Computed values

We ran PBEsol on Co2Ti4N3 in P4/mmm and found that its ω_log is 17.4 meV, its London penetration depth λL in the clean limit is 58 nm, its superconducting coherence length in the clean limit is 324 nm, its spread of SC gap Δ(k) over the FS is 134 % and its product λ⟨ω²⟩ of EPC constant and mean square phonon frequency is 537 meV².
We ran r²SCAN on a (110)-oriented surface of tetragonal Cd2Hg in I4/mmm and found that its surface energy is 0.3 J/m^2.
When hexagonal AlCr4C3 in P6_3/mmc is calculated with r²SCAN, the calculated band gap Eg is 0.0 eV.
We ran r²SCAN on monoclinic GeIrO4 in P2_1/c and found that its heat of formation is -1.4 eV/atom.
When FeAu4 in C2/m is calculated with r²SCAN, the largest local moment is 3.34 Bohr magnetons, the spontaneous magnetization is 0.00 T, the spin polarization ratio at the Fermi energy (absolute value) is 0.00 % and the E(lowest non-FM order) − E(FM) is -23.5 meV per magnetic atom. Experiment gives FeAu4 (alloy, Fm-3m) a saturation moment per atom of 0.52 μB (saturation magnetisation at 5 K).
We ran r²SCAN on rhombohedral InSc3LaN5 in R3m and found that its crystallographic density Dx is 5.90 g/cc, its E_compound − E_competing phases is 153 meV per atom and its cohesive energy is 5.72 eV/atom.
When the (110) surface of Tb2CdGe2 in P4/mbm is calculated with r²SCAN, the surface energy is 1.2 J/m^2.
We ran r²SCAN on tetragonal CoNb3C3 in P4/mmm and found that its heat of formation is -0.5 eV/atom.
We ran r²SCAN on a (101)-oriented surface of tetragonal Fe4TiSi3 in P4/mmm (NSP calculation) (remark: may be polar) and found that its surface energy is 3.0 J/m^2.
When GaHfN in P3m1 is calculated with r²SCAN, the crystallographic density Dx is 10.11 g/cc, the E_compound − E_competing phases is 237 meV per atom, the cohesive energy is 5.71 eV/atom and the N(EF) is 0.24 per eV per atom.
When tetragonal GeS4 in I4_1/amd is calculated with r2SCAN+rVV10, the magnetic moment is 0.0 μ_B/atom.
When Mn4AlW2SiO12 in P-1 is calculated with r2SCAN+U, the magnetic moment is 0.0 μ_B/atom.
When monoclinic Sn3O5 in C2/c is calculated with r2SCAN+rVV10, the heat of formation is -1.8 eV/atom.
When triclinic BeMg3O4 in P1 is calculated with HSE06, the E_compound − E_competing phases is 50 meV per atom.
We ran r²SCAN on tetragonal tungsten carbide in I4_1md and found that its crystallographic density Dx is 15.62 g/cc, its cohesive energy is 7.95 eV/atom and its N(EF) is 0.033 per eV per atom. Experimentally, WC (hexagonal, P-6m2) has a cohesive energy of 8.31 eV per atom (atomization energy from thermochemical data at 298 K). Experimentally, WC (simple hexagonal, P-6m2) has a density of 15.7 g/cm³.
We ran r2SCAN+rVV10 on tetragonal Cu2SrO2 in I4_1/amd and found that its incompressibility is 87 GPa.
When La4Ti2O9 in P2/c is calculated with r2SCAN+U, the magnetic moment is 0.1 μ_B/atom.
When monoclinic Mn3MgLiSi8B48 in Pm is calculated with r²SCAN, the E_compound − E_competing phases is 37 meV per atom and the N(EF) is 0.09 per eV per atom.
When trigonal Cu2Mn6MgBa3As6Te2 in P3m1 is calculated with HSE06, the calculated direct gap Eg^dir is 1.40 eV and the calculated band gap with SOC is 0.54 eV.
We ran r²SCAN on AgIn6Ti16Se32 in R3m and found that its crystallographic density Dx is 5.20 g/cc, its E_compound − E_competing phases is 67 meV per atom and its cohesive energy is 4.26 eV/atom.
When trigonal AlHfMg in P-31m is calculated with r²SCAN, the crystallographic density Dx is 6.43 g/cc, the E_compound − E_competing phases is 59 meV per atom, the cohesive energy is 4.14 eV/atom and the N(EF) is 0.34 per eV per atom.
We ran r2SCAN+rVV10 on AgHg2InTe4 in I-42m and found that its heat of formation is -0.2 eV/atom.
We ran r2SCAN+rVV10 on tetragonal titanyl nitrate in I-4 and found that its atomic volume is 13 Å³/atom.
When triclinic K2Co(SeO4)2·2H2O in P-1 is calculated with r2SCAN+U, the crystallographic density Dx is 3.21 g/cc and the E_compound − E_competing phases is -17 meV per atom.